According to r2SCAN meta-GGA, PoO$_2$ (Fm$\bar{3}$m) has a volume per atom of 13.5 Å^3/atom. Measurements on it find a volume of 14.93 Å³/atom (diffraction). At the r2SCAN meta-GGA level, TiGeRuO$_6$ (Cmm2) shows a heat of formation of -2.09 eV/atom. According to r2SCAN meta-GGA, Sr7Ru2O12 (R32) has a volumetric mass density of 5.29 g/cm³, an energy relative to competing phases of -14 meV atom⁻¹ and a cohesion energy of 5.34 eV/atom. At the r2SCAN+DMFT at 600 K with a fixed double counting level, Fe$_4$Rh$_3$Pd (P4/mmm) shows a magnetic-ion character at the poorer band edge in DMFT, set to 0 if gapless or if a wide band determines the gap of 0.00 % and a mean persistent Fe moment (DMFT) of 2.79 Bohr magnetons. According to r2SCAN meta-GGA, MnFeHfN$_3$ (Cm) has a heat of formation of -0.92 eV/atom. At the r2SCAN+rVV10 level, CuNbCO$_5$ (P2$_1$/c) shows a heat of formation of -1.83 eV/atom. According to r2SCAN meta-GGA, BaMg2In2N4 (P63/mmc) has a heat of formation of -0.43 eV/atom. At the r2SCAN meta-GGA level, SrZrO3 (P21/c) shows a compression modulus of 112 GPa. In experiments on SrZrO3 (Pnma), the bulk modulus is 157 GPa (powder, quoted from McKnight et al. and Knight and Bull). At the r2SCAN+rVV10 level, P4S10 (R3c) shows a volume per atom of 27.2 Å^3/atom. According to r2SCAN+rVV10, Ga$_3$SbAs$_2$ (C2) has a volumetric mass density of 5.46 g/cm³, an energy relative to competing phases of 20 meV atom⁻¹ and a cohesion energy of 3.35 eV/atom. At the r2SCAN0 level, Li$_2$Ca$_2$NdYF$_{12}$ (P3) shows a heat of formation of -4.18 eV/atom. According to r2SCAN meta-GGA, Ba(O$_2$)Cl (P$\bar{4}$m2) has a volumetric mass density of 3.69 g/cm³, an energy relative to competing phases of 101 meV atom⁻¹ and a cohesion energy of 4.05 eV/atom.